Computed values

Crystal	Space group	Case	expt.	Theory	Remark	Highest-frequency Γ mode without LO–TO splitting [1/cm]
MgSc2Co2	Immm	pressure: 1.5 GPa	-	r²SCAN	without LO-TO splitting	337
MgZn2Se3	P3m1	-	-	PET-OMat-S (machine-learned potential)	without LO-TO splitting	299
MgHgZn2Se4	P-4m2	-4.5% biaxial strain in the (001) plane	-	PET-OMat-S (machine-learned potential)	without LO-TO splitting	329
α-GeSe	Pnma	+1% uniaxial strain along [010], other dimensions held	unstrained GeSe (gamma, hexagonal layered, P63mc): highest zone-centre phonon = 269 cm⁻¹ (Raman spectroscopy)	r²SCAN+rVV10	without LO-TO splitting	235
BaCa2P2	P-3m1	-	-	r²SCAN	without LO-TO splitting	248
Mg2Cu3P	R-3m	same cell size and shape as Mg2Cu3As	-	r²SCAN	without LO-TO splitting	274
CsMg4PAs2	P4/mmm	pressure: 1.5 GPa	-	GGA-PBEsol	without LO-TO splitting	325
Ga4NP2As	R3m	-	-	r²SCAN	without LO-TO splitting	591
ordered Ga0.5Al0.5BSb2	Pmm2	+3% isotropic strain within the (001) plane	-	PET-OMat-S (machine-learned potential)	without LO-TO splitting	481
AuCu4Pd	F-43m	-	-	GGA-PBEsol	without LO-TO splitting	368
In4AsSb3	Pmm2	+2% biaxial strain in the (001) plane	-	PET-OMat-S (machine-learned potential)	without LO-TO splitting	185
ScZr3N4	Cmmm	-	-	PET-OMat-S (machine-learned potential)	without LO-TO splitting	517
GaAl3N3As	P3m1	-1.6% isotropic strain within the (0001) plane	-	r²SCAN	without LO-TO splitting	739
SnV2O6	C2/c	on the lattice of SnNb2O6	-	PET-OMAD-S (machine-learned potential)	without LO-TO splitting	864
AlB2As3	P3m1	-	-	r²SCAN	without LO-TO splitting	671
TaWV2P4	Fmm2	-	-	GGA-PBEsol	without LO-TO splitting	429
Mn3Co4Ge	I4/mmm	+1.6% biaxial strain in the (100) plane	-	r²SCAN	without LO-TO splitting	302
La2H2ClI3	P3m1	-	-	HSE06+D3	without LO-TO splitting	951
Ag2ZrCl6	R-3	(0001) in-plane biaxial strain of +2%, no out-of-plane cell relaxation	-	PET-MAD-S 1.6+D3(BJ) (machine-learned potential)	without LO-TO splitting	316
ordered CdGe0.5Si0.5As2	I-4	pressure: 3 GPa	-	LDA	without LO-TO splitting	398
ordered NbAs0.25P0.75	C2	+0.75% isotropic strain within the (001) plane	-	r²SCAN	without LO-TO splitting	384
PoGa2Te4	I4/m	-	-	r²SCAN+D3(BJ)	without LO-TO splitting	236
Fe2Si	P-3m1	-	-	CHGNet 0.3.0 (machine-learned potential)	without LO-TO splitting	272
ordered Si0.5Ge0.25Sn0.25	R-3m	-	-	LDA	without LO-TO splitting	469
Rb2CaMgF6	Fm-3m	-	-	r²SCAN+D3(BJ)	without LO-TO splitting	488
Ba4SbTe2Br	I4/mmm	-	-	GGA-PBEsol	without LO-TO splitting	112
MnFe2Co3	P4/mmm	+1.2% isotropic strain within the (110) plane	-	GGA-PBEsol	without LO-TO splitting	296
Ti5NbCN5	P3m1	-	-	SevenNet-0 (machine-learned potential)	without LO-TO splitting	632
LaPdSb	F-43m	-	-	PET-OMAD-S (machine-learned potential)	without LO-TO splitting	137
Cu2HgSnSTe3	Cm	-	-	PET-OMat-S (machine-learned potential)	without LO-TO splitting	274
K2PI5	I4mm	-	-	SevenNet-l3i5 (machine-learned potential)	without LO-TO splitting	327
B19 TiPd	Pmma	-	-	r²SCAN	without LO-TO splitting	247